Computed values

* trigonal BeCaSSe in P3m1, No. 156: r²SCAN mean atomic volume 23.4 Å3/atom
* tetragonal TaNbIn in I4mm, No. 107: SOGGA mean atomic volume 18.6 Å3/atom
* orthorhombic CsLaCdTe₃ in Cmcm, No. 63: SevenNet-l3i5 (machine-learned potential) mean atomic volume 41.8 Å3/atom [measured: volume = 39.28 Å³/atom (293 K, diffraction)]
* trigonal MgCd₃Zn₂Se₆ in P3m1, No. 156: r²SCAN mean atomic volume 26.4 Å3/atom